CsMgSb in P4/nmm, #129; hybrid DFT (HSE06); calculated smallest direct gap 1.402 eV; hole mass (harmonic mean over directions) 0.514 m_e
wurtzite BP in P6₃mc, #186, biaxial ε_∥ = +0.5%, (10-10) plane; TM; calculated smallest direct gap 2.737 eV; vs experiment: BP (F-43m): smallest direct gap 4.25 eV (film, photo- and electroreflectance)
RbKNaAs in F-43m, #216, cell parameters taken from RbKNaSb; PBE0; calculated smallest direct gap 1.217 eV
layered antiperovskite Li₇O₂Br₃ in I4/mmm, #139; DFT (PBEsol); calculated smallest direct gap 4.765 eV
Ag₃NbS₂TeSe in Cm, #8, biaxially strained by +2% in the (001) plane, cell otherwise fixed; HISS; calculated smallest direct gap 2.793 eV
ZrTi2S2Se4 in P3m1, on the lattice of ZrSn2S2Se4; MS2; calculated smallest direct gap 0.472 eV
MgB₂C₂ in Pnnm, #58; WC; calculated smallest direct gap 1.763 eV
KMgBi in P4/nmm, at 8 GPa; RS-DDH; calculated smallest direct gap 1.927 eV; vs experiment: KMgBi (P4/nmm) at ambient pressure: band gap 0.02 eV (single crystal, 5.2 K, scanning tunnelling spectroscopy)
ordered Cd₀.₅Zn₀.₅Se in Cm, #8; optB86b-vdW; calculated smallest direct gap 0.675 eV; vs experiment: Cd0.5Zn0.5Se (alloy, F-43m): band gap 2.1 eV (experimental value quoted from Adachi's 2009 compilation)
SbAs3O4F4 in P1; RS-DDH; calculated smallest direct gap 6.434 eV
Na₆B₂AsP₃ in R3, #146; revM06; calculated smallest direct gap 4.139 eV
PbS₂ in I4/mcm, #140; LC-ωPBE; calculated smallest direct gap 6.013 eV
Na2Li2TiO4 in C2/m, on the lattice of Na2Li2HfO4; RS-DDH+SOC; calculated smallest direct gap 5.404 eV
CsKSe in F-43m, #216; hybrid DFT (HSE06); calculated smallest direct gap 3.093 eV
fluorite-type SnO₂ in Fm-3m, #225; DFT (r2SCAN); calculated smallest direct gap 2.268 eV; vs experiment: SnO2 (P42/mnm): band gap 3.6 eV (bulk)
Pb₂GeSSe₂ in I4mm, #107; hybrid DFT (HSE06); calculated smallest direct gap 1.405 eV
NaAg₂Cl₃ in Immm, #71; SCAN0; calculated smallest direct gap 4.496 eV
CsPbTlCl₆ in P312, #149, biaxial ε_∥ = -1%, (11-20) plane; DFT (PBEsol); calculated smallest direct gap 2.191 eV
MgAl₂O₄ spinel in Fd-3m, #227, biaxial ε_∥ = -2%, (110) plane; DFT (PBEsol); calculated smallest direct gap 5.314 eV
ordered Ba₀.₅Sr₀.₅CaOTe in P3m1, #156, biaxial ε_∥ = +3.6%, (0001) plane; DFT (r2SCAN); calculated smallest direct gap 2.802 eV
SrAgSCl in P4/nmm, #129, -1.2% [001] uniaxial strain; PBE0; calculated smallest direct gap 2.875 eV
LiHg2BSe4 in I-4; WC; calculated smallest direct gap 0.830 eV
SiS₂ in Pna2₁, #33, biaxial ε_∥ = -0.75%, (001) plane; hybrid DFT (HSE06); calculated smallest direct gap 4.338 eV; energy relative to the unstrained cell 0.539 meV/atom; mean in-plane stress, positive in tension -0.523 GPa
SrZrN₂ in R-3m, #166, biaxially strained by +3.6% in the (0001) plane, cell otherwise fixed; r2SCAN0; calculated smallest direct gap 2.682 eV